DFT (r2SCAN) gives Ni2AuCd (P4/mmm) (-1% uniaxial strain parallel to [100]) a lattice parameter c of 3.480 Å, a density ρ of 12.48 g cm⁻³, an average nearest-neighbor distance of 2.660 Å, a distance from nickel to the closest atom in its first coordination shell of 2.660 Å, a maximum first-shell Ni–neighbour separation r_max of 2.857 Å and an average transverse strain of 0.455 %.
HSE03 gives hexagonal MnCoGe a total magnetic moment per atom of 1.60 Bohr magnetons per atom. Experimentally, MnCoGe (P63/mmc) has a net moment of 0.927 μB/atom.
HISS gives Ca2Na2SeTeF2 (P4mm) a calculated minimum direct energy gap of 3.051 eV, a hole eff. mass (directional harmonic avg.) of 0.604 m0, a GH of 17.28 GPa, an aggregate Young's modulus Y (VRH) of 45.92 GPa, an elastic stiffness coefficient c11 of 82.05 GPa and an elastic stiffness coefficient c12 of 20.22 GPa.
r²SCAN+D3(BJ) predicts that CaMg2NSb (P4/mmm) has a cell volume per atom of 18.3 A^3/atom.
r²SCAN+rVV10 predicts that ordered Cd0.6Mg0.4S0.2Te0.8 (R3m) (remark: doubtful: it includes the strain energy of another functional's geometry) has a formation energy from the elements of -0.77 eV per atom.
DFT (r2SCAN) gives PbGe3Si8 (P3m1) a density ρ of 4.068 g cm⁻³, an average nearest-neighbor distance of 2.399 Å, an a of 3.960 Å, a lattice parameter c of 19.53 Å and an average Pb-site bond length (4 nearest neighbors) of 2.578 Å.
DFT-PBEsol gives Sc4Zn3Al (R-3m) a softest optical mode frequency at q = 0 (negative if unstable) of 97.84 cm⁻¹, a basal-plane resistivity due to electron-phonon scattering at 300 K of 32.84 μΩ·cm, a phonon contribution to the c-axis resistivity at 300 K of 33.11 μΩ·cm, a dimensionless electron–phonon coupling λel-ph of 0.263 and an electron MFP at 300 K of 4.934 nm.
DFT-PBEsol gives B3PAsSb (Imm2) a softest optical mode frequency at q = 0 (negative if unstable) of 137.5 cm⁻¹.
DFT (r2SCAN) predicts that Mg3CuGa2Al3 (P-62m) has a cell volume per atom of 17.3 A^3/atom.
DFT (r2SCAN) predicts that ordered Y3Zn2In0.5Ga0.5 (C2/m) has a cell volume per atom of 23.4 A^3/atom.
MACE-MPA-0 (machine-learned potential) gives InTaO4 (Cmmm) (remark: without LO-TO splitting) a highest-frequency Γ mode without LO–TO splitting of 753 cm⁻¹. As measured, InTaO4 (P2/c) has a highest zone-centre phonon of 829 cm⁻¹ (powder, Raman scattering).
LDA (VWN) predicts that LaNi4Zn (Cmmm) has a DOS near EF (about ±0.2 eV) of 0.666 states/eV per atom.
AM05 predicts that cubic zirconium carbide has a formation energy from the elements of -0.95 eV per atom. In experiments on it, the formation enthalpy is -45 kcal/mol (NaCl type).
DFT-PBEsol gives HgGa4P4Se (R3m) (remark: doubtful) a direction-averaged optical dielectric constant of 11.37 and a direction-averaged n(0) of 3.372.
r²SCAN+rVV10 gives BaNiCu (P-6m2) (cell parameters taken from BaNiZn) a DOS near EF (about ±0.2 eV) of 0.637 states/eV per atom, a mean carrier speed at the Fermi energy of 3.894 10⁵ m/s and a highest spin magnetic moment among all atomic sites of 0.000 μB.
hybrid DFT (HSE06) predicts that Hf2BiN (P63/mmc) (remark: without LO-TO splitting) has a highest-frequency Γ mode without LO–TO splitting of 476 cm⁻¹.